{"formula": "Ti₃NbAl₈", "sg": "Cm, No. 8", "xc": "DFT (PBEsol)", "volume [Å³ per atom]": 16}
{"formula": "Zr₄SiN₅", "sg": "R3̄m, No. 166", "case": "under an applied pressure of 6 GPa", "xc": "DFT (r2SCAN)", "volume [Å³ per atom]": 11}
{"formula": "GeSe₂", "sg": "Fdd2, No. 43", "xc": "DFT (PBEsol)", "volume [Å³ per atom]": 29}
{"formula": "rhombohedral As", "case": "+1.5% uniaxial strain parallel to [112̄0]", "xc": "DFT (LDA)", "volume [Å³ per atom]": 20, "experiment": "unstrained As (R-3m): volume = 21.33 Å³/atom (78 K, diffraction)"}
{"formula": "CrFeB4", "sg": "P6/mmm", "xc": "MS-PBEl", "remark": "doubtful", "volume [Å³ per atom]": 8}
{"formula": "Ta₇Co₆ μ phase", "case": "under an applied pressure of 1.5 GPa", "xc": "PET-MAD-S 1.6 (machine-learned potential)", "volume [Å³ per atom]": 14}
{"formula": "C₃₀H₁₂O₄", "sg": "P1̄, No. 2", "case": "under an applied pressure of 6 GPa", "xc": "r2SCAN+D3(BJ)", "remark": "doubtful: the cell isn't fully relaxed", "volume [Å³ per atom]": 8, "experiment": "C30H12O4 (P-1) at ambient pressure: volume = 9.88 Å³/atom (298 K, diffraction)"}
{"formula": "NbO", "sg": "P-6m2", "xc": "DFT (PBEsol)", "volume [Å³ per atom]": 11, "experiment": "NbO (Pm-3m): volume = 12.44 Å³/atom (diffraction)"}
{"formula": "NbAlMo₆", "sg": "P4/mmm, No. 123", "case": "(001) plane strained biaxially by +4.5%", "xc": "DFT (PBEsol)", "volume [Å³ per atom]": 16}
{"formula": "Hf3NbO8", "sg": "Cmmm", "case": "-2% uniaxial strain along [001]", "xc": "DFT (r2SCAN)", "volume [Å³ per atom]": 11}
{"formula": "Zn₄HgSeTe₄", "sg": "P1, No. 1", "xc": "DFT (r2SCAN)", "volume [Å³ per atom]": 29}
{"formula": "Mg4CdHgCu2Se8", "sg": "Pm", "xc": "DFT (r2SCAN)", "volume [Å³ per atom]": 25}
{"formula": "MgTaRu₂", "sg": "P4/mmm, No. 123", "xc": "PBEsol+SOC", "volume [Å³ per atom]": 15}
{"formula": "TiAlO₃", "sg": "Pnma, No. 62", "xc": "DFT (PBEsol)", "volume [Å³ per atom]": 9}
{"formula": "NdCuIn₃", "sg": "I4mm, No. 107", "xc": "HSE12", "volume [Å³ per atom]": 23}
{"formula": "Pb3C", "sg": "Cmme", "xc": "rev-vdW-DF2", "volume [Å³ per atom]": 28}
{"formula": "Ti₄NbW₃Cu₄", "sg": "P1̄, No. 2", "case": "under an applied pressure of 10 GPa", "xc": "hybrid DFT (HSE06)", "volume [Å³ per atom]": 14}
{"formula": "BaYSe2Cl", "sg": "P4/mmm", "xc": "DFT (r2SCAN)", "volume [Å³ per atom]": 31}
{"formula": "Co4Pd3Ni", "sg": "Immm", "xc": "SevenNet-l3i5 (machine-learned potential)", "volume [Å³ per atom]": 13}
{"formula": "Ru3Pd3Al5Sn", "sg": "Cmm2", "case": "-0.5% biaxial strain in the (001) plane", "xc": "MACE-MPA-0 (machine-learned potential)", "volume [Å³ per atom]": 14}
{"formula": "SbAs₃Se₆", "sg": "P2₁/m, No. 11", "case": "+1.6% uniaxial strain parallel to [100]", "xc": "r2SCAN+D3(BJ)", "volume [Å³ per atom]": 26}
{"formula": "BaGa₂In₂O₇", "sg": "R32, No. 155", "xc": "N12", "volume [Å³ per atom]": 20}
{"formula": "W₄Cr₃", "sg": "R3̄m, No. 166", "xc": "DFT (PBEsol)", "volume [Å³ per atom]": 14}
{"formula": "La₄Pd₃Rh", "sg": "Cm, No. 8", "case": "Cc ordering", "xc": "PET-MAD-S 1.6 (machine-learned potential)", "volume [Å³ per atom]": 25}
{"formula": "C11b Cr₂Al", "sg": "I4/mmm, No. 139", "case": "under an applied pressure of 6 GPa", "xc": "hybrid DFT (HSE06)", "volume [Å³ per atom]": 12}
{"formula": "MgLaNi₂Sn₂", "sg": "P3̄m1, No. 164", "xc": "DFT (PBEsol)", "volume [Å³ per atom]": 20}
{"formula": "stannite Cu₂HgSnS₄", "case": "-4.5% uniaxial strain parallel to [100]", "xc": "PET-OMAD-S (machine-learned potential)", "volume [Å³ per atom]": 21}
{"formula": "VFe₂Pt₂", "sg": "C2/m, No. 12", "case": "-1% uniaxial strain parallel to [010]", "xc": "DFT (PBEsol)", "remark": "doubtful", "volume [Å³ per atom]": 13}
{"formula": "NbWS₂Se₂", "sg": "Pm, No. 6", "xc": "r2SCAN+D3(BJ)", "volume [Å³ per atom]": 20}
{"formula": "Pt₂Sn", "sg": "P6₃/mmc, No. 194", "xc": "PET-OMat-S (machine-learned potential)", "volume [Å³ per atom]": 17}
{"formula": "W₂Pt₄Ni₃", "sg": "C2/m, No. 12", "xc": "DFT (r2SCAN)", "volume [Å³ per atom]": 14}
{"formula": "HfZr3Pt4Pd8", "sg": "I4/mmm", "xc": "GAM", "volume [Å³ per atom]": 17}